Calculated properties

DFT (r2SCAN) gives the (11-20) SrPt2Si surface in P6222 (4.1 Å thick film) a computed electronic band gap of 0.0 eV.

HISS+SOC gives CaBiO2I in I4mm a computed electronic band gap of 2.7 eV.

hybrid DFT (HSE06) gives the (110) Sc3CuO surface in Cmcm (9.4 Å thick film) a computed electronic band gap of 0.0 eV.

Measurements on GaP (phase not stated) find a band gap of 2.25 eV (300 K, thermal band gap). PBEsol+D3 gives GaP in P42/mnm a computed electronic band gap of 1.1 eV.

DFT-PBEsol predicts that the (001) Rh4InSn6 surface in I-42m (4.8 Å thick film) has a computed electronic band gap of 0.0 eV.

HSE06+D3 gives TiZrS4 in C2/c a computed electronic band gap of 1.2 eV.

DFT (r2SCAN) gives a (10-10)-oriented film of Hf3RhCo2Al3 (about 12 Å thick, orientation given in the ordered crystal's axes, with niobium in place of the outermost hafnium) a computed electronic band gap of 0.0 eV.

hybrid DFT (HSE06) predicts that the (100) Ba2LaRh surface in P4/nmm (8.2 Å thick film) has a computed electronic band gap of 0.0 eV.

hybrid DFT (HSE06) gives a (110) film of TaMn (about 13 Å thick) a computed electronic band gap of 0.0 eV.

AK13 gives BaCa4Te3Se2 in Cm a computed electronic band gap of 3.0 eV.

HISS predicts that a (10-10)-oriented film of MgPdGa (about 8 Å thick, orientation given in the ordered crystal's axes, with indium in place of the outermost gallium) has a computed electronic band gap of 0.0 eV.

hybrid DFT (HSE06) gives the (110) V2FeGa surface in Ama2 (9.3 Å thick film) a computed electronic band gap of 0.0 eV.

hybrid DFT (HSE06) gives BaCu2P2 in I4/mmm a computed electronic band gap of 0.0 eV.

HSEsol gives a (100)-oriented film of MoRu2Ni (~8 Å thick ({11-20} of the parent hexagonal lattice), outermost Ni replaced by Cu) a computed electronic band gap of 0.0 eV.

DFT-PBEsol predicts that the (010) surface of ScNbP in Pnma (10.6 Å film) has a computed electronic band gap of 0.0 eV.

BEEF-vdW predicts that FeCo10Ni in Pmm2 has a computed electronic band gap of 0.0 eV.

BEEF-vdW predicts that Sr3TiSnO7 in I4mm has a computed electronic band gap of 2.0 eV.

N12 gives the (100) Fr4OCl2 surface in I4/mmm (5.8 Å thick film) a computed electronic band gap of 0.6 eV.

hybrid DFT (HSE06) gives LiO3 in Imm2 a computed electronic band gap of 0.0 eV.

hybrid DFT (HSE06) predicts that BaHOCl in Pnma has a computed electronic band gap of 6.7 eV.

HSE12s predicts that the (11-20) ZrNiSi surface in P63mc (6.0 Å thick film) has a computed electronic band gap of 0.0 eV.

DFT (r2SCAN) gives the (10-10) Hf2Zr3N4 surface in P-3m1 (11.1 Å thick film) a computed electronic band gap of 0.0 eV.

DFT (LDA) predicts that Hf2ZrTiPd4Ge8 in I4mm has a computed electronic band gap of 0.0 eV.

PBEsol+DMFT predicts that the (10-10) Ta2NbC3 surface in P-3m1 (8.2 Å thick film) has a computed electronic band gap of 0.0 eV.

r2SCAN+D3(BJ)-ATM gives the (110) VAgAl2 surface in P4/mmm (5.8 Å thick film) (remark: doubtful) a computed electronic band gap of 0.0 eV.

hybrid DFT (HSE06) predicts that the (010) BaSI surface in C2/m (9.5 Å thick film) has a computed electronic band gap of 2.6 eV.

DFT (r2SCAN) gives a (001) film of LiCaAs (about 8 Å thick) a computed electronic band gap of 1.0 eV.

vdW-DF-cx gives RhPd5 in Cmmm a computed electronic band gap of 0.0 eV.

PBEsol+DMFT gives the (110) CoNi2Cu surface in P4/mmm (3.5 Å thick film) a computed electronic band gap of 0.0 eV.

vdW-DF3-opt2 gives the (110) surface of ScHfIrCu in F-43m (4.5 Å film) a computed electronic band gap of 0.0 eV.

Measurements on bulk ThPt2 (I4/mmm) find a band gap of 0 eV (metallic, no gap). SOGGA gives the (001) ThPt2 surface in I4/mmm (14.3 Å thick film) a computed electronic band gap of 0.0 eV.

MS1 predicts that Pd2CuSn in Pmmm has a computed electronic band gap of 0.0 eV.